[PET-OMAD-S (machine-learned potential)] Zr4InAlN2 (space group P-6m2): elastic modulus C44 = 86.11 GPa
[PET-OMat-S+D3(BJ) (machine-learned potential)] CdI2-type magnesium bromide: elastic modulus C44 = 5.34 GPa, Poisson's ratio (Voigt–Reuss–Hill average) = 0.291
[PET-OMat-S (machine-learned potential)] TaRhCo2 (space group P4/mmm): elastic modulus C44 = 178.9 GPa, Poisson's ratio (Voigt–Reuss–Hill average) = 0.264, longitudinal wave velocity of the polycrystalline aggregate = 5.715 km s⁻¹, S-wave velocity of the polycrystalline material = 3.238 km s⁻¹, elastic Debye temperature θ_D = 456.0 K
[MACE-MPA-0 (machine-learned potential)] Ga3P2As (space group I-4m2), on the lattice of In3P2As: elastic modulus C44 = 33.16 GPa, Poisson's ratio (Voigt–Reuss–Hill average) = -0.022, longitudinal wave velocity of the polycrystalline aggregate = 4.003 km s⁻¹, S-wave velocity of the polycrystalline material = 2.861 km s⁻¹, elastic Debye temperature θ_D = 305.0 K
[PBE+D3] stannite Cu2ZnGeSe4 (space group I-42m): elastic modulus C44 = 35.22 GPa, Poisson's ratio (Voigt–Reuss–Hill average) = 0.349, longitudinal wave velocity of the polycrystalline aggregate = 4.268 km s⁻¹, S-wave velocity of the polycrystalline material = 2.053 km s⁻¹, elastic Debye temperature θ_D = 244.8 K; vs lab value: Debye temperature 260 K (polycrystal, from elastic constants, from ultrasonic pulse-echo speeds of sound)
[GGA-PBE] Pd2ZnBi (space group Fm-3m), in the Pd2AgBi lattice: elastic modulus C44 = 17.22 GPa, Poisson's ratio (Voigt–Reuss–Hill average) = 0.425, longitudinal wave velocity of the polycrystalline aggregate = 3.252 km s⁻¹, S-wave velocity of the polycrystalline material = 1.174 km s⁻¹, elastic Debye temperature θ_D = 149.0 K
[CHGNet 0.3.0 (machine-learned potential)] TiBiLa2O6 (space group R3): elastic modulus C44 = 17.74 GPa, Poisson's ratio (Voigt–Reuss–Hill average) = 0.407, longitudinal wave velocity of the polycrystalline aggregate = 3.870 km s⁻¹, S-wave velocity of the polycrystalline material = 1.532 km s⁻¹, elastic Debye temperature θ_D = 205.3 K
[MACE-MPA-0+D3(BJ) (machine-learned potential)] Zr2HfSiO8 (space group I-4): elastic modulus C44 = 4.93 GPa, Poisson's ratio (Voigt–Reuss–Hill average) = 0.429
[LDA] InSbSe2Te (space group R3m): elastic modulus C44 = 10.92 GPa
[MACE-MPA-0 (machine-learned potential)] InLiO (space group P4/mmm): elastic modulus C44 = 28.69 GPa
[GGA-PBE] ruthenium (space group Fm-3m): elastic modulus C44 = 244.7 GPa, Poisson's ratio (Voigt–Reuss–Hill average) = 0.248, longitudinal wave velocity of the polycrystalline aggregate = 6.785 km s⁻¹, S-wave velocity of the polycrystalline material = 3.929 km s⁻¹, elastic Debye temperature θ_D = 539.2 K; vs lab value: Ru (A3, P63/mmc): Debye temperature 580 K; Ru (P63/mmc): longitudinal speed of sound 6.534 km/s (298 K), transverse speed of sound 3.668 km/s (polycrystal, 293 K); Ru (hcp, P63/mmc): Poisson's ratio 0.25 (298 K, annealed)
[SevenNet-0 (machine-learned potential)] K2TaVS6 (space group P4/mmm): elastic modulus C44 = 24.84 GPa
[MACE-MPA-0 (machine-learned potential)] Hf2ZrSnO8 (space group R3m): elastic modulus C44 = 170.6 GPa, Poisson's ratio (Voigt–Reuss–Hill average) = 0.322, longitudinal wave velocity of the polycrystalline aggregate = 6.522 km s⁻¹, S-wave velocity of the polycrystalline material = 3.343 km s⁻¹, elastic Debye temperature θ_D = 499.9 K
[PET-OMat-S (machine-learned potential)] TiMo3Fe8 (space group P3m1): elastic modulus C44 = 74.29 GPa
[PBE+D3(BJ)] ZrGeTe (space group P4/nmm): elastic modulus C44 = 79.73 GPa
[GGA-PBEsol] gallium antimonide (space group P63mc), in the InSb lattice (remark: doubtful): elastic modulus C44 = 19.16 GPa, Poisson's ratio (Voigt–Reuss–Hill average) = 0.053, longitudinal wave velocity of the polycrystalline aggregate = 3.175 km s⁻¹, S-wave velocity of the polycrystalline material = 2.181 km s⁻¹, elastic Debye temperature θ_D = 216.8 K; vs lab value: unstrained GaSb (F-43m): longitudinal speed of sound 4.3 km/s, transverse speed of sound 2.52 km/s; unstrained GaSb (cubic, F-43m): Debye temperature 269 K (300 K); unstrained GaSb (zincblende, F-43m): Poisson's ratio 0.31
[PET-OMAD-S (machine-learned potential)] Ta2Nb3P5 (space group R-3m): elastic modulus C44 = 110.5 GPa, Poisson's ratio (Voigt–Reuss–Hill average) = 0.329, longitudinal wave velocity of the polycrystalline aggregate = 5.657 km s⁻¹, S-wave velocity of the polycrystalline material = 2.857 km s⁻¹, elastic Debye temperature θ_D = 378.6 K
[SevenNet-0+D3(BJ) (machine-learned potential)] In2Sb2SeTe5 (space group R3m): elastic modulus C44 = 6.52 GPa, Poisson's ratio (Voigt–Reuss–Hill average) = 0.416, longitudinal wave velocity of the polycrystalline aggregate = 2.746 km s⁻¹, S-wave velocity of the polycrystalline material = 1.041 km s⁻¹, elastic Debye temperature θ_D = 113.4 K
[MACE-MPA-0 (machine-learned potential)] CrMo2N3 (space group P-3m1): elastic modulus C44 = 191.3 GPa, Poisson's ratio (Voigt–Reuss–Hill average) = 0.299, longitudinal wave velocity of the polycrystalline aggregate = 8.952 km s⁻¹, S-wave velocity of the polycrystalline material = 4.796 km s⁻¹, elastic Debye temperature θ_D = 752.7 K
[PET-OMat-S (machine-learned potential)] Ba2HfMnO6 (space group P4/mmm) (remark: not the ground state): elastic modulus C44 = 93.50 GPa
[PET-OMat-S (machine-learned potential)] NbMoRu6 (space group P4/mmm): elastic modulus C44 = 171.9 GPa, Poisson's ratio (Voigt–Reuss–Hill average) = 0.296, longitudinal wave velocity of the polycrystalline aggregate = 6.213 km s⁻¹, S-wave velocity of the polycrystalline material = 3.343 km s⁻¹, elastic Debye temperature θ_D = 455.0 K
[PET-OMAD-S (machine-learned potential)] Ga3Al2Sb4As (space group R3m): elastic modulus C44 = 24.92 GPa
[PBE+D3(BJ)] trigonal Te (space group P3121) (remark: doubtful): elastic modulus C44 = 51.39 GPa, Poisson's ratio (Voigt–Reuss–Hill average) = 0.230; vs lab value: C44 31.4 GPa (trigonal, single crystal), Poisson's ratio 0.33 (hexagonal)
[GFN1-xTB (tight binding)] Ga2PAs (space group P-4m2): elastic modulus C44 = 41.54 GPa, Poisson's ratio (Voigt–Reuss–Hill average) = 0.274, empirically estimated Vickers hardness = 5.040 GPa, longitudinal wave velocity of the polycrystalline aggregate = 4.945 km s⁻¹, S-wave velocity of the polycrystalline material = 2.758 km s⁻¹, elastic Debye temperature θ_D = 320.5 K
[revPBE] rock-salt VN (space group Fm-3m) (remark: doubtful: the cell's symmetry or starting geometry may have kept it from a lower structure): elastic modulus C44 = 127.0 GPa; vs lab value: VN (cubic, Fm-3m): C44 132 GPa (epitaxial single-crystal film on MgO(001), 2.6 um thick, SAW velocity directional variation)
[SevenNet-0 (machine-learned potential)] Ba2TiPbO6 (space group P4/mmm): elastic modulus C44 = 73.46 GPa
[PET-MAD-S 1.6 (machine-learned potential)] Ga3AlP2Sb2 (space group P3m1): elastic modulus C44 = 31.21 GPa, Poisson's ratio (Voigt–Reuss–Hill average) = 0.256, empirically estimated Vickers hardness = 5.545 GPa, longitudinal wave velocity of the polycrystalline aggregate = 4.933 km s⁻¹, S-wave velocity of the polycrystalline material = 2.826 km s⁻¹, elastic Debye temperature θ_D = 322.0 K
[SevenNet-l3i5 (machine-learned potential)] HfZrFe2Si2 (space group P-62m): elastic modulus C44 = 84.79 GPa
[GGA-PBEsol] rock-salt ZrN (space group Fm-3m): elastic modulus C44 = 125.1 GPa, Poisson's ratio (Voigt–Reuss–Hill average) = 0.249, longitudinal wave velocity of the polycrystalline aggregate = 8.106 km s⁻¹, S-wave velocity of the polycrystalline material = 4.687 km s⁻¹, elastic Debye temperature θ_D = 680.5 K; vs lab value: C44 138 GPa (295 K, neutron scattering), Poisson's ratio 0.25, Debye temperature 515 K (B1, calorimetric, computed per mole of metal atoms, not per mole of all atoms, low-temperature specific heat)
[PET-OMat-S (machine-learned potential)] IrCo2Ni (space group R-3m) (remark: not the ground state): elastic modulus C44 = 95.07 GPa, Poisson's ratio (Voigt–Reuss–Hill average) = 0.261, longitudinal wave velocity of the polycrystalline aggregate = 5.314 km s⁻¹, S-wave velocity of the polycrystalline material = 3.022 km s⁻¹, elastic Debye temperature θ_D = 435.6 K
[MACE-MPA-0 (machine-learned potential)] CsHgAs3O6 (space group R3): elastic modulus C44 = 4.85 GPa, Poisson's ratio (Voigt–Reuss–Hill average) = 0.414, longitudinal wave velocity of the polycrystalline aggregate = 2.521 km s⁻¹, S-wave velocity of the polycrystalline material = 0.965 km s⁻¹, elastic Debye temperature θ_D = 117.2 K
[r²SCAN+rVV10] HfSiC2 (space group P-4m2): elastic modulus C44 = 26.74 GPa, Poisson's ratio (Voigt–Reuss–Hill average) = 0.380, longitudinal wave velocity of the polycrystalline aggregate = 5.759 km s⁻¹, S-wave velocity of the polycrystalline material = 2.538 km s⁻¹, elastic Debye temperature θ_D = 362.8 K